Crystal  Space group  Case  Method  Volume per atom [Å³ per atom]  measured
Sc₃Mn₂P₃  #129  -  DFT (PBEsol)  15.3  -
NaSrOsTcO₆  #4  -  DFT (r2SCAN)  11.8  -
Sc₇As₃  #186  -  DFT (r2SCAN)  21.0  -
RbCd(CO₃)F  #187  -  DFT (r2SCAN)  14.6  RbCd(CO3)F (P-6c2): volume 15.23 Å³/atom (293 K, diffraction)
EuP₂O₃N₂  #5  -  DFT (r2SCAN)  12.7  -
V4CN3  P63/mmc  -  DFT (r2SCAN)  8.6  -
Tl₂PbBr₆  #14  without spin polarization  HSEsol  33.1  -
(PSCl3)(SCl3)(PCl6)  P3  -  r2SCAN+D4  27.3  -
NaCuMn₂O₆  #63  -  r2SCAN+rVV10  10.5  -
Co₂Cr₃RhS₈  #166  -  DFT (r2SCAN)  17.2  -
Li₅Mn₃Sb₄  #121  -  DFT (r2SCAN)  22.6  -
YSc₂UO₆  #26  -  r2SCAN+U  12.7  -
SeBr₄  #217  -  r2SCAN+rVV10  30.9  SeBr4 (P31c): volume 34.18 Å³/atom (diffraction)
Cs₅GdO₄  #8  -  DFT (PBE)  30.3  -
ScB₃O₆  #176  -  DFT (r2SCAN)  12.9  -
NaCu(CN)2  C2/m  -  DFT (r2SCAN)  16.2  -
Li₄BaCaTe₄  #10  -  HSEsol  28.2  -
NbSbO₄  #9  -  r2SCAN+U  13.7  NbSbO4 (Pna21): volume 13.47 Å³/atom (diffraction)
Ti₅ReMn₂  #139  -  DFT (r2SCAN)  15.6  -
Rb2AgAuI6  P21  -  r2SCAN+rVV10  38.8  -
(As₄S₄)(SBr₂)  #1  -  r2SCAN+D4  28.7  -
MnV₂O₅  #2  -  r2SCAN+U  12.2  -
LiCaCu2As2  P63/mmc  -  DFT (PBE)  17.2  -
Li₄CaCdO₄  #164  -  r2SCAN+rVV10  10.2  -